* AlZn2PtY4 (R-3m, #166), (11-20) surface, 5.0 Å thick film: HSE06 work function φ 3.2 eV
* Ga3Ru2Ca (Cmcm, #63), (110) surface, 18.1 Å thick film: r2SCAN specific surface energy 1.4 J m-2
* Cu3VS2Te2 (Cmm2), neutral Cu-on-S antisite, 32-atom cell, from the pure elements: HSE06 (remark: doubtful: it includes the strain energy of another functional's geometry) ΔEf 3.7 eV
* Ga4ZnMgO8 (C2/m, #12), neutral O vacancy (VO) (next to 3 Ga and 1 Zn), periodic cell with 28 atoms: HSE06 theoretical max. energy gap near EF 2.144 eV, theoretical HOMO-LUMO energy gap ΔEHL 2.144 eV; vs expt.: undoped Ga4ZnMgO8 (alloy, Fd-3m): band gap 4.75 eV (optical absorption)
* Al2GaRu3 (Cmmm, #65), (010) surface, 6.3 Å thick film: HSE06 (remark: doubtful: it includes the strain energy of another functional's geometry) specific surface energy 2.5 J m-2
* Au2Nb (P6/mmm, #191), Mo atom occupying a Nb lattice site (MoNb), 1 out of 9: r2SCAN a 4.657 angstrom, cell parameter along the c axis 2.740 angstrom, ⟨d⟩ from the doped site to its 14 NNs 2.967 angstrom, per-atom volume change ΔV/V0 -0.292 %
* LaZrNO2 (Pnma): DD-PBE0 theoretical max. energy gap near EF 2.864 eV, theoretical HOMO-LUMO energy gap ΔEHL 2.864 eV; vs expt.: band gap 2.8 eV
* Al2GaN3 (I-4m2, #119), (100) surface, 6.3 Å thick film: HSE06 theoretical electronic band gap 3.4 eV; vs expt.: Al2GaN3 (alloy, P63mc): band gap 4.87 eV (film, optical transmittance and reflectance)
* Pb2CdSn2S5 (R-3m), (11-20) surface, 4.1 Å film: SevenNet-l3i5 (machine-learned potential) specific surface energy 0.1 J m-2
* In2Cu2Pd2TiZr (P-4m2, #115), Ge atom occupying an In lattice site (GeIn) (14-fold site), 1 out of 8: r2SCAN density of electronic states g(E) within roughly 0.4 eV on either side of the Fermi level 0.391 states/eV per atom
* Ni2CoIrSc4 (R-3m, #166), (11-20) surface, 8.9 Å thick film: GAM theoretical electronic band gap 0.0 eV
* monoclinic wolframite-type CuWO4 (P2/c): HSE06 (remark: not the ground state) V/N 11 Å3/atom; vs expt.: CuWO4 (P-1): volume 11.10 Å³/atom (diffraction)